Simulation summary

tantalum niobium carbide Ta₇NbC₈ in C2/m, ε_biax = +2% in the (001) plane
functional: PET-OMat-S (machine-learned potential)
strain energy E_s: 14.55 meV atom⁻¹
avg. in-plane stress (+ = tension): 10.28 GPa

MoSeS in P-3m1, -1% uniaxial strain along [11-20]
functional: r2SCAN+D3(BJ)
average volume per atom: 19 Å³ per atom

Pb3Hf2ZrO9 in P4/mmm
functional: PBE
E_form: -2.5 eV per atom

thallium scandium sulfide TlScS₂ in P6₃/mmc, ε_biax = +1% in the (0001) plane
functional: PET-OMAD-S (machine-learned potential)
strain energy E_s: 1.442 meV atom⁻¹
avg. in-plane stress (+ = tension): 1.035 GPa

LiNa₂ClBr₂ in P3m1, -3% (0001) biaxial strain, out-of-plane dimension fixed
functional: PET-OMat-S (machine-learned potential)
strain energy E_s: 7.576 meV atom⁻¹
avg. in-plane stress (+ = tension): -1.819 GPa

TaNbO5 in I4mm, at 8 GPa
functional: WC
effective mass of electrons: 0.36 m0

Cu2CoSnSe4 in I-42m, +1.2% biaxial strain in the (110) plane
functional: PET-OMat-S (machine-learned potential)
strain energy E_s: 2.046 meV atom⁻¹
avg. in-plane stress (+ = tension): 1.158 GPa

nickel aluminum fluoride NiAlF₅ in C2/m, ε_biax = -1.6% in the (001) plane
functional: PBEsol
net magnetization: 0.0 μB/atom

SiC in P3m1
functional: PBE
length of lattice vector a: 3.099 Å
c-axis lattice parameter: 7.871 Å
D_calc: 3.051 g/cm3
mean nearest-neighbor separation: 1.807 Å
expt.: SiC (hexagonal, P63mc): density 3.2 g/cm³ (300 K)

cadmium tin telluride Cd₃SnTe₄ in Pm-3m
functional: PET-OMat-S (machine-learned potential)
shear modulus (VRH average): 20.54 GPa
VRH Young's modulus: 52.88 GPa
Poisson's ratio (Voigt–Reuss–Hill average): 0.287
longitudinal sound speed in the polycrystalline material: 3.192 km s⁻¹
polycrystalline transverse sound velocity: 1.745 km s⁻¹
Debye temperature (elastic): 187.0 K

magnesium zirconium tantalum oxide MgZrTa₂O₈ in P2
functional: MACE-MPA-0 (machine-learned potential)
remark: without LO-TO splitting
highest phonon wavenumber at q = 0 (without LO–TO splitting): 810 cm^-1

Mn₃Fe₄Co intermetallic in C2/m, +2% uniaxial deformation along [100]
functional: PBEsol
remark: doubtful
maximum first-shell Fe–neighbour separation r_max: 2.430 Å
mean lateral strain ε_lat: -0.537 %

Al₂FeO₄ spinel, ε_biax = +2.25% in the (001) plane
functional: PET-OMat-S (machine-learned potential)
strain energy E_s: 5.429 meV atom⁻¹
avg. in-plane stress (+ = tension): 3.701 GPa

vanadium tungsten oxide VWO₅ in Pmn2₁, ε_biax = +2.4% in the (001) plane
functional: r2SCAN
net magnetization: 0.1 μB/atom

NiAs-type NiBi in P63/mmc, -1% uniaxial strain along [0001]
functional: r2SCAN
N(E) within ~0.2 eV of E_F: 0.624 states/eV per atom
average Fermi velocity: 6.382 10⁵ m/s
strain energy E_s: 0.518 meV atom⁻¹
uniaxial normal stress (compression negative): -0.875 GPa

Sn in Ia-3
functional: SevenNet-l3i5 (machine-learned potential)
average volume per atom: 32 Å³ per atom
expt.: Sn (I41/amd): volume 27.06 Å³/atom (298 K, diffraction)